## ZrTi2V2N5(110) (space group I4/mmm, No. 139), 6.4 Å film
vdW-DF-cx results
electronic density of states near the Fermi level (within about 0.2 eV): 0.571 states/eV per atom
maximum local spin moment: 0.731 μ_B

## indium disilicate (space group C2/m, No. 12), vanadium on the indium site, 1 in 6
vdW-DF results
net spin magnetisation per cell: 2 μ_B
maximum local spin moment: 1.843 μ_B

## LiFeAl2O6 (space group C2/m, No. 12)
HSE06 results
remark: not the ground state
calculated maximum gap around the Fermi energy: 2.669 eV
calculated gap between the highest occupied and lowest unoccupied levels: 2.669 eV
maximum local spin moment: 2.848 μ_B

## PbGe2Br6 (space group C2/m, No. 12), free-standing 2D crystal, 3 layers
rVV10 results
energy of cleavage: 0.25 J/m²

## LaMoCuAl5 (space group C2)
PBEsol+DMFT results
largest local d moment surviving at long times in the paramagnet: 0.198 μ_B
highest instantaneous on-site magnetic moment of the d electrons: 1.731 μ_B
quasiparticle mass renormalization: 1.077

## Rb2MnF5 (space group P4/mmm, No. 123), titanium on the manganese site (Ti_Mn), 1 in 4
rMS-RPBEl results
remark: doubtful: the moment doesn't fit the electron count, so bands are partly filled on this k-mesh
net spin magnetisation per cell: 4.674 μ_B
maximum local spin moment: 4.436 μ_B

## Pd5SnSi (space group P4/mmm, No. 123), zinc on the silicon site (Zn_Si), 1 in 4
HSE06 results
substitutional energy: 1.77 eV

## Ba4Sn2Bi5 (space group P2/m, No. 10)
PBEsol results
E_f: -0.72 eV atom⁻¹

## A7 antimony, substitutional gold impurity (Au_Sb), 6.25% Au
AM05 results
electronic density of states near the Fermi level (within about 0.4 eV): 0.415 states/eV per atom

## La3Pt2NiIn3 (space group P-62m, No. 189)
HSE06 results
remark: doubtful: it includes the strain energy of another functional's geometry
E_f: -0.95 eV atom⁻¹

## Ca2YZn3(110) (space group P4/mmm, No. 123), 10.1 Å film
LDA results
work function: 3.41 eV

## Mg2Cd3S4Se(11-20) (space group R3m, No. 160), 8.2 Å film
TPSS results
remark: doubtful: it includes the strain energy of another functional's geometry
specific surface energy: 0.39 J/m²

## V4Ru3Co (space group P4/mmm, No. 123)
PBEsol results
lowest Γ-point phonon frequency excluding acoustic modes (imaginary reported as negative): 89.66 1/cm

## TiW2NbSe8 (space group P-6m2, No. 187), neutral titanium-on-tungsten antisite defect (Ti_W), 36-atom cell, from the pure elements
LDA results
remark: doubtful: it includes the strain energy of another functional's geometry
defect formation energy: -0.92 eV

## strontium zinc oxide(100) (space group Pnma, No. 62), 5.8 Å film
HSE03 results
remark: doubtful: the cells may differ in a second way, such as a distortion that only some of them made, so their differences needn't come from the stated change
calculated lowest direct bandgap: 2.752 eV
lab value: SrZnO2 (Pnma): band gap 3.95 eV (nanostructure, optical absorption edge)

## Mg2CuGa8 (space group Cmmm, No. 65), tin on the gallium site (Sn_Ga) (site 2 of 3), 1 in 24
r²SCAN results
electronic density of states near the Fermi level (within about 0.4 eV): 0.336 states/eV per atom

## Ga4As3Bi (space group C2, No. 5), zinc on the gallium site (Zn_Ga) (next to 2 As and 2 Bi), 1 in 24
LDA results
remark: doubtful: it includes the strain energy of another functional's geometry
substitutional energy: 0.35 eV

## titanium monofluoride (space group R-3m, No. 166), free-standing 2D crystal, 1 layer
HISS results
work function: 3.77 eV

## CaIn2Ir4Sn4, film with its surfaces parallel to the (001) planes, about 14 Å thick (on the ordered crystal's own axes), with Ge for the outermost Sn
r²SCAN results
electronic density of states near the Fermi level (within about 0.2 eV): 0.423 states/eV per atom

## xieite (iron(II) chromite), neutral chromium vacancy (V_Cr), 42-atom cell
optB88-vdW results
remark: doubtful: the moment doesn't fit the electron count, so bands are partly filled on this k-mesh
net spin magnetisation per cell: 3.171 μ_B
maximum local spin moment: 3.743 μ_B

## Zn3Hg2Se2Te3 (space group Imm2, No. 44)
HSE06 results
calculated band-gap energy: 0.81 eV

## TeAsI (space group P21/m), sheet, 4 layers
HISS+SOC results
E_vac − E_CBM: 4.45 eV

## InGa2PAs2 (space group P3m1), neutral Ga interstitial, 36-atom cell, from the pure elements
MACE-MPA-0 (machine-learned potential) results
defect formation energy: 1.56 eV

## Mg2AgGaSeS3 (space group Cm)
r²SCAN results
electron effective mass m*: 0.23 m₀